Within a search for surface states (r2SCAN), MgZrN₂ in R-3m is found to have a calculated total extent of surface states into the band gap of 0.13 eV, a calculated energy by which filled surface states extend into the bandgap of 0.13 eV and a calculated energy depth to which empty surface states extend into the bandgap of 0.00 eV. Sc₂Hf₃N₅(201) in C2/m was studied in r2SCAN meta-GGA, where its surface energy σ equals 1.95 J/m^2. Within r2SCAN meta-GGA, BaSc2(SeO3)4 in P-1 is found to have a magnetization M of 0.00 μ_B/atom. Within an optimally tuned hybrid with spin-orbit coupling, ordered In₀.₅Ga₀.₅Se in P3m1 is found to have a calculated band gap of 1.28 eV. Within r2SCAN meta-GGA, Y₂Ni in C2/m (remark: the magnetic order is undecided) is found to have a maximum local magnetic moment of 0.09 Bohr magnetons, a magnetization of 0.09 T and an absolute spin polarisation at the Fermi level of 27 %. Sc₅S₂ in C2/c was studied in DFT-LDA, where its average volume per atom equals 18.7 A^3/atom. SrCa₃Sn₄O₁₂(10-1) in Pm was studied in r2SCAN meta-GGA, where its surface energy σ equals 1.40 J/m^2. Within r2SCAN meta-GGA, Al₃₂AsN₃₁ in P-43m is found to have a shear modulus of 125 GPa and a Young's modulus of 312 GPa. Within r2SCAN+U, CrTi₂O₅ in P-1 is found to have a maximum local magnetic moment of 2.44 Bohr magnetons, a magnetization of 0.00 T and a lowest energy among non-FM spin configurations, referenced to FM of -12 meV per magnetic atom. SiSeS in P2₁/c was studied in QSGW with the vertex, where its vertex-corrected QSGW band gap equals 4.61 eV and its smallest direct gap in vertex-corrected quasiparticle self-consistent GW equals 4.66 eV. Zr₅N₂(110) in C2/c was studied in r2SCAN+rVV10, where its surface energy σ equals 2.25 J/m^2. Within r2SCAN meta-GGA, a Bᵢ center in ilmenite-type magnesium metasilicate is found to have a change in total cell magnetisation on addition of one boron atom of 1 Bohr magnetons. Within r2SCAN meta-GGA, Mg₄Sb₂O₉(0001) in P-3c1 is found to have a surface energy σ of 1.22 J/m^2. Within optB86b-vdW, hexagonal potassium bismuthide in P6₃/mmc is found to have an average volume per atom of 44.0 A^3/atom. In experiments on it, the volume is 45.17 Å³/atom (diffraction). Within HSE06 hybrid DFT, BiInO3 in Pna21 is found to have a calculated min. direct gap of 4.31 eV and a calculated Eg^SOC of 3.75 eV. Within r2SCAN meta-GGA, Mg2Pd5Sb in Pbam is found to have a shear modulus of 36 GPa and a Young's modulus of 100 GPa. A B_{C} center in C₆H₁₂O in Pc was studied in the study of a defect (r2SCAN+rVV10, against HSE06's band edges), where its energy of formation of the defect with the Fermi energy at the gap centre, in the growth limit that favours it equals 3.29 eV. CaV3O6 in Immm was studied in r2SCAN meta-GGA, where its bulk elastic modulus equals 170 GPa. La₂MoO₆ in I-42m was studied in r2SCAN meta-GGA, where its E_f equals -3.10 eV per atom. A Cuᵢ center in CdSb₂ in I4₁22 was studied in a hydrogen-like model (on r2SCAN+rVV10's band mass) (remark: a hydrogen-like estimate), where its depth of the donor charge transition level from the CBM equals 0.00 eV and its depth ΔE of the deepest defect level from the closer of Ec and Ev equals 0.00 eV. ScNbO₂ in P2₁/m was studied in r2SCAN meta-GGA, where its calculated band gap equals 0.00 eV. Sr₂MgTeO₆ in C2/m was studied in HSE06 hybrid DFT, where its electron Fermi-surface complexity factor calculated with the HSE06 hybrid functional equals 1, its HSE06 conduction-band effective mass in the light-mass direction equals 0.41 m_0, its effective mass m* of electrons along the axis of largest mass from the HSE06 hybrid functional equals 0.45 m_0, its smallest HSE06 direct gap between the first and second conduction bands near the band edge equals 2.83 eV, its assured HSE06 conduction-band complexity factor equals 1 and its assured electron DOS mass mde calculated with the HSE06 hybrid functional equals 0.42 m_0. Within r2SCAN meta-GGA, ScRuP(001) in Pnma is found to have a work function Φ of 2.94 eV. Pt₅S₄(10-2) in P2₁/c was studied in r2SCAN+rVV10, where its surface energy σ equals 1.01 J/m^2. Co₂PtTe₆ in P-31m was studied in DFT (PBEsol), where its calculated band gap equals 0.00 eV. Al₄GeSb₂Te in I-42m was studied in HSE06 hybrid DFT, where its calculated band gap equals 1.58 eV. LiAgV₂O₄F₄ in P2/c was studied in HSE06+D3, where its magnetization M equals 0.00 μ_B/atom. Bi₂Ge₃O₉ in P6₃/m was studied in G0W0 with spin-orbit coupling, where its calculated band gap equals 5.20 eV. Within HSE06 hybrid DFT, Sr₄V₄O₁₁ in C2/c is found to have a calculated band gap of 1.68 eV. barite-type lead sulphate was studied in HSE06 hybrid DFT, where its calculated min. direct gap equals 6.00 eV. Y₂Ti₃O₉ in Pmc2₁ was studied in r2SCAN meta-GGA, where its E_f equals -3.55 eV per atom. Rb2PdSe2 in Immm was studied in r2SCAN meta-GGA, where its shear modulus equals 14 GPa and its Young's modulus equals 37 GPa.